Simulation summary

Al2PAs [R3m] / PBE (remark: without LO-TO splitting) / highest phonon wavenumber at q = 0 (without LO–TO splitting) 408 cm-1
TaMo3S7Te [Cm], -1.5% biaxial strain parallel to (100) / r2SCAN+rVV10 (remark: doubtful) / mean density of states in a window of roughly ±0.4 eV centred on EF 0.252 states/eV per atom
Au2Co7Sn3 [P3m1] / PET-OMat-S (machine-learned potential) (remark: without LO-TO splitting) / highest phonon wavenumber at q = 0 (without LO–TO splitting) 250 cm-1
CrSi [Pm-3m] / SCAN (remark: doubtful: it includes the strain energy of another functional's geometry) / E − E(P213) 144.2 meV/atom
B2NP [Pmm2] / rev-vdW-DF2 / a-axis length 2.832 Å / b-axis lattice constant 7.007 Å / unit-cell parameter c 5.052 Å / density 2.206 g/cc / avg. NN distance rNN 1.564 Å / min. B–1NN distance 1.459 Å
TlGaPAs [Pmm2], +0.75% biaxial strain parallel to (001) / PBEsol / a-axis length 4.112 Å / b-axis lattice constant 4.154 Å / unit-cell parameter c 5.838 Å / density 6.329 g/cc / avg. NN distance rNN 2.473 Å / min. Tl–1NN distance 2.592 Å
WC-type NbN, +1% axial strain in the [0001] direction / PBEsol / calculated energy gap 0.0 eV; vs experiment: unstrained NbN (Fm-3m): band gap = 0 eV (a metal, no gap)
Au4V2O7 [P-3m1] / PBE / lowest ω_opt(Γ) (< 0 if imaginary) -253.5 cm-1
GeSSe [P3m1] / PET-MAD-S 1.6+D3(BJ) (machine-learned potential) (remark: without LO-TO splitting) / highest phonon wavenumber at q = 0 (without LO–TO splitting) 362 cm-1
Cd4ZnO5 [R-3m] / SevenNet-l3i5 (machine-learned potential) / formation energy per atom -1.1 eV atom⁻¹
ZnSnO2 [Imma] / HSE06 / calculated energy gap 2.1 eV
NbTaSi2 [Pmmm] / LDA / mean density of states in a window of roughly ±0.2 eV centred on EF 0.472 states/eV per atom / Fermi-surface average of vF 7.331 10⁵ m/s
TiW2NbSi4 [Pmm2] / r2SCAN / average volume per atom 15 A^3/atom
GaInN2 [P3m1] / GW (G₀W₀@PBE) / calculated energy gap 1.0 eV; vs experiment: In0.5Ga0.5N (alloy, wurtzite, P63mc): band gap = 1.75 eV (film, 295 K, optical absorption)
tetragonal BaTiO3 [P4mm] / PBEsol / E − E(Amm2) 1.02 meV/atom
InTe [C2/m] / PBE+D3(BJ) / bulk modulus K 31 GPa; vs experiment: InTe (I4/mcm): bulk modulus = 28.7 GPa (high-pressure diffraction)